cubic RuSrO<sub>3</sub> was studied in DFT (LDA) (remark: doubtful), where its magnetic moment per atom equals 0.2 μB per atom. In the lab, RuSrO3 (Pnma) shows a net moment of 0.324 μB/atom (roughly, extrapolated to 0 K, by SQUID magnetometry, on a single crystal).
Within DFT-PBE, Ni<sub>3</sub>Pd [#12] ([001] axis strained uniaxially by +1.6%) is found to have a magnetic moment per atom of 0.6 μB per atom. In experiments on unstrained Ni0.75Pd0.25 (alloy, Fm-3m), the saturation moment per atom is 0.59 μB.
ReMg<sub>4</sub>N<sub>4</sub> [#215] (+3% isotropic strain within the (001) plane) was studied in LAK, where its magnetic moment per atom equals 0.0 μB per atom.
Within DFT (LDA), MoNi2Sn [Fm-3m] is found to have a magnetic moment per atom of 0.1 μB per atom.
Within LAK, ReMo<sub>3</sub>S<sub>5</sub>Se<sub>3</sub> [#156] (+0.8% isotropic strain within the (0001) plane) is found to have a magnetic moment per atom of 0.1 μB per atom.
Within DFT (LDA), Ni<sub>2</sub>Pd<sub>3</sub>RhFe<sub>2</sub> [#47] is found to have a magnetic moment per atom of 1.1 μB per atom.
Within DFT-r2SCAN, ZrCr<sub>2</sub>O<sub>5</sub> [#63] is found to have a magnetic moment per atom of 0.8 μB per atom.
Within revTPSS, Ruddlesden–Popper Co<sub>2</sub>Sr<sub>3</sub>O<sub>5</sub>Cl<sub>2</sub> is found to have a magnetic moment per atom of 0.3 μB per atom.
Within DFT-PBE, InCuNiCo [#216] is found to have a magnetic moment per atom of 0.3 μB per atom.
FeGe2Te2Se [P1] was studied in DFT-PBEsol (remark: not the ground state), where its magnetic moment per atom equals 0.6 μB per atom.
Within DFT-PBEsol, Ni<sub>2</sub>Fe<sub>3</sub> [#12] ([001] axis strained uniaxially by -2.25%) is found to have a magnetic moment per atom of 1.7 μB per atom. Measurements on unstrained Fe0.6Ni0.4 (alloy, Fm-3m) find a saturation moment per atom of 1.78 μB (magnetisation).
NiCoFe<sub>2</sub>B<sub>4</sub> [#6] was studied in DFT-PBEsol, where its magnetic moment per atom equals 0.1 μB per atom.
Ni<sub>2</sub>PtPdCo<sub>2</sub> [#156] ([0001] axis strained uniaxially by +0.8%) was studied in DFT-PBEsol, where its magnetic moment per atom equals 0.9 μB per atom.
Within PBE+U, LiNbO3-type TiNiO<sub>3</sub> is found to have a magnetic moment per atom of 0.0 μB per atom. Experiment gives TiNiO3 (R-3) a saturation moment per atom of 0.446 μB (in a saturating field, 1.5 K, pulsed-field magnetisation).
Within WC, CoMnB<sub>2</sub> [#38] is found to have a magnetic moment per atom of 0.4 μB per atom. Measurements on Co0.5Mn0.5B (alloy, Pnma) find a saturation moment per atom of 0.4245 μB (VSM).
Ni<sub>2</sub>Fe [#63] was studied in DFT (LDA), where its magnetic moment per atom equals 1.4 μB per atom. Measurements on Ni2Fe (alloy, Fm-3m) find a saturation moment per atom of 1.444 μB (2 K, SQUID).
Within DFT-PBE, VMoSe<sub>4</sub> [#187] is found to have a magnetic moment per atom of 0.2 μB per atom.
NiB [#194] (lattice fixed to that of RhB) was studied in WC, where its magnetic moment per atom equals 0.0 μB per atom.
Within DFT-r2SCAN, ordered VSSe<sub>0.5</sub>Te<sub>0.5</sub> [#156] is found to have a magnetic moment per atom of 0.3 μB per atom.
Within DFT-PBEsol, RbCuMnS2 [I-4m2] (+0.5% biaxial strain in the (100) plane) is found to have a magnetic moment per atom of 0.0 μB per atom.
FeNi [#166] was studied in DFT-PBEsol, where its magnetic moment per atom equals 1.5 μB per atom. Experiment gives Fe0.5Ni0.5 (alloy, Fm-3m) a saturation moment per atom of 1.65 μB (magnetisation).
Ba2Fe2OS2F2 [I4/mmm] (-2.4% uniaxial strain along [001]) was studied in DFT-PBEsol, where its magnetic moment per atom equals 0.8 μB per atom.
Within DFT-r2SCAN, Ag2CoGeO4 [Pc] is found to have a magnetic moment per atom of 0.0 μB per atom.
Within DFT (LDA), NiCo<sub>2</sub>Fe [#65] (-1% isotropic strain within the (001) plane) is found to have a magnetic moment per atom of 1.7 μB per atom.